First-principles data

NaCl-type tin monoselenide
functional: PBE
average volume per atom: 27.8 Å3/atom
experiment: volume = 27.27 Å³/atom (diffraction)

GeSb2Se4 (space group R-3m, #166), (0001)-plane biaxial strain: +0.75%
functional: PBEsol
average volume per atom: 23.5 Å3/atom

GST124 (GeSb2Te4) (space group R-3m, #166)
functional: PET-OMAD-S (machine-learned potential)
average volume per atom: 28.8 Å3/atom

Ti2VCN2 (space group C2/m), C2/m order
functional: GFN1-xTB (tight binding)
average volume per atom: 8.7 Å3/atom

NaLiTaNbO6 (space group R3, #146)
functional: PW91
average volume per atom: 11.7 Å3/atom

LaIn3 (space group Pm-3m, #221)
functional: PET-MAD-S 1.6 (machine-learned potential)
average volume per atom: 26.6 Å3/atom

Fe2CoPdNi4 (space group Pmmm, #47)
functional: EAM (force field)
average volume per atom: 11.7 Å3/atom

magnesium hexafluorozirconate (MgZrF6) (space group Fm-3m, #225), pressure: 10 GPa
functional: PBE
average volume per atom: 14.7 Å3/atom

In4Ga3AlN8 (space group Pm, #6), (001)-plane biaxial strain: -1%
functional: GFN1-xTB (tight binding)
average volume per atom: 14.7 Å3/atom

FePt2Ni4 (space group R-3m, #166)
functional: PET-OMat-S (machine-learned potential)
average volume per atom: 12.4 Å3/atom

WMo3S4Se4 (space group P3m1, #156), (0001)-plane biaxial strain: +2%
functional: MACE-MPA-0+D3(BJ) (machine-learned potential)
average volume per atom: 19.6 Å3/atom

α-LiGaO2 (space group R-3m), -0.5% uniaxial strain along [0001]
functional: PET-OMat-S (machine-learned potential)
average volume per atom: 9.1 Å3/atom
experiment: unstrained LiGaO2 (Pna21): volume = 10.75 Å³/atom (diffraction)

Au7Zn (space group P2/m), +1.5% uniaxial strain along [010]
functional: PBEsol
average volume per atom: 16.7 Å3/atom

TaWS2Se2 (space group P3m1)
functional: PBE+D3(BJ)
average volume per atom: 19.3 Å3/atom

ideal beta-cristobalite GeO2 (space group Fd-3m)
functional: PBEsol
average volume per atom: 20.9 Å3/atom
experiment: GeO2 (P42/mnm): volume = 9.26 Å³/atom (diffraction)

cassiterite (tin dioxide), (110)-plane biaxial strain: +2%
functional: r2SCAN+SOC
average volume per atom: 12.5 Å3/atom
experiment: unstrained SnO2 (P42/mnm): volume = 11.91 Å³/atom (diffraction)

HfWO5 (space group I4mm, #107), pressure: 8 GPa
functional: PBEsol
average volume per atom: 18.1 Å3/atom

barium-I
functional: LAK
average volume per atom: 68.2 Å3/atom
experiment: volume = 62.50 Å³/atom (5 K, diffraction)

ordered Ta0.375Nb0.625N (space group P3m1, #156), (0001)-plane biaxial strain: -3%
functional: PBEsol
average volume per atom: 10.1 Å3/atom

MoN (space group P63/mmc)
functional: r2SCAN
average volume per atom: 10.0 Å3/atom
experiment: MoN (P63mc): volume = 10.01 Å³/atom (diffraction)

trigonal iridium ditelluride, (11-20)-plane biaxial strain: +0.75%
functional: r2SCAN+D3(BJ)
average volume per atom: 24.4 Å3/atom
experiment: unstrained IrTe2 (C2): volume = 23.77 Å³/atom (100 K, diffraction)

orthorhombic silicon disulfide
functional: rev-vdW-DF2
average volume per atom: 24.2 Å3/atom
experiment: volume = 24.96 Å³/atom (diffraction)

GeSi2O6 (space group C2, #5), +1.2% [100] uniaxial strain
functional: PET-OMat-S (machine-learned potential)
average volume per atom: 13.8 Å3/atom

InAl2As3 (space group P3m1, #156), +2.4% [0001] uniaxial strain
functional: PBE+D3(BJ)
average volume per atom: 25.1 Å3/atom

Ti3Nb3Al2C4 (space group P-3m1, #164), (0001)-plane biaxial strain: -1%
functional: r2SCAN
average volume per atom: 12.9 Å3/atom

HfTiZr2S8 (space group C2/m, #12)
functional: MACE-MPA-0 (machine-learned potential)
average volume per atom: 23.0 Å3/atom

Ca4Ga2Mn2O11 (space group P4/mmm, #123)
functional: PET-OMat-S (machine-learned potential)
remark: not the ground state
average volume per atom: 11.7 Å3/atom

CoCu2Al6 (space group I4/mmm, #139), pressure: 3 GPa
functional: PET-MAD-S 1.6 (machine-learned potential)
average volume per atom: 15.2 Å3/atom

In2GaP3 (space group Cm, #8), (001)-plane biaxial strain: -0.5%
functional: PET-OMAD-S (machine-learned potential)
average volume per atom: 23.4 Å3/atom

In2B4N5As (space group Cm)
functional: r2SCAN+rVV10
average volume per atom: 14.4 Å3/atom

Ge5Si (space group P3m1), at 0.5 GPa
functional: Tersoff (force field)
average volume per atom: 22.0 Å3/atom

Ta8N5 (space group Cmmm)
functional: PET-OMat-S (machine-learned potential)
average volume per atom: 12.7 Å3/atom